{"formula": "germanium monosulfide (GeS)", "sg": "P3m1", "case": "2D sheet, 3 layers", "experiment": "GeS (orthorhombic layered, Pnma): ionisation energy 5.74 eV (XPS)", "xc": "EV93", "remark": "doubtful", "IP [eV]": 5.91}
{"formula": "Ta2Hf3S5Se5", "sg": "P3m1", "xc": "rev-vdW-DF2", "DOS near EF (about ±0.4 eV) [states/eV per atom]": 0.326}
{"formula": "NiTiZr2 (110)", "sg": "P4mm", "case": "6.5 Å film", "xc": "LDA", "electron work function [eV]": 3.94}
{"formula": "Al5P2AsSb2 (100)", "sg": "Imm2", "case": "8.2 Å film", "xc": "HISS+SOC", "IP [eV]": 5.96}
{"formula": "SnSi4C2Ge3", "sg": "Cm", "case": "bismuth substitutional on silicon (next to 2 C), 1 in 12", "xc": "r2SCAN", "DOS near EF (about ±0.4 eV) [states/eV per atom]": 0.151}
{"formula": "PdLuLiGe", "sg": "F-43m", "case": "calcium substitutional on lutetium, 1 in 8", "xc": "HSE06", "calculated largest energy gap near the Fermi level [eV]": 0.461, "calculated energy gap between occupied and unoccupied states [eV]": 0.000}
{"formula": "BiHf2Sc2As", "sg": "Imma", "xc": "PET-OMAD-S (machine-learned potential)", "bulk modulus B [GPa]": 91}
{"formula": "ordered Ga0.6Al0.4As", "sg": "Cm", "case": "indium substitutional on gallium (site 2 of 2), 1 in 9", "xc": "r2SCAN", "cell length a [Å]": 6.979, "b-axis length [Å]": 20.15, "lattice constant c [Å]": 4.031, "average of the 4 shortest interatomic distances from the doping site [Å]": 2.604, "relative variation of the volume per atom [%]": 1.524}
{"formula": "Cu2BeGeTe4", "sg": "I-4", "case": "neutral fluorine at an interstitial site, 40-atom cell, from the pure elements", "xc": "SevenNet-l3i5 (machine-learned potential)", "formation energy [eV]": -2.51}
{"formula": "ordered Cd0.5Hg0.5Te", "sg": "Pmn2_1", "xc": "MS-PBEl", "cell volume per atom [Å3/atom]": 37.4}
{"formula": "IrW3", "sg": "Pm-3n", "xc": "PET-OMat-S (machine-learned potential)", "longitudinal wave velocity of the polycrystalline aggregate [km s⁻¹]": 4.733, "aggregate shear-wave velocity VS [km s⁻¹]": 2.382, "Debye temperature from elastic wave velocities [K]": 316.8}
{"formula": "Zn6MgO7", "sg": "Imm2", "case": "neutral zinc vacancy (site 2 of 3), 28-atom cell, from the pure elements", "xc": "r2SCAN+rVV10", "formation energy [eV]": 6.24}
{"formula": "InAu6Mg", "sg": "P-6m2", "case": "neutral oxygen at an interstitial site, 24-atom cell", "xc": "optB88-vdW", "DOS near EF (about ±0.4 eV) [states/eV per atom]": 0.295}
{"formula": "Cs2AsPS6", "sg": "Imm2", "xc": "MS1", "formation energy [eV atom⁻¹]": -0.70}
{"formula": "Sn2Zn3SiO9", "sg": "C2", "xc": "r2SCAN", "remark": "doubtful", "reciprocal of the direction-averaged inverse hole effective mass [mₑ]": 1.839}
{"formula": "Ta3Mo3C4", "sg": "P4mm", "xc": "PET-OMat-S (machine-learned potential)", "remark": "without LO-TO splitting", "highest Γ-point phonon frequency [cm-1]": 666}